K3TbSi3O8(OH)2 (Pnma): calculated and measured properties

Volume
- expt.: 13.91 Å³/atom (180 K, diffraction)
- calculated, DFT (r2SCAN): 13.84 Å³/atom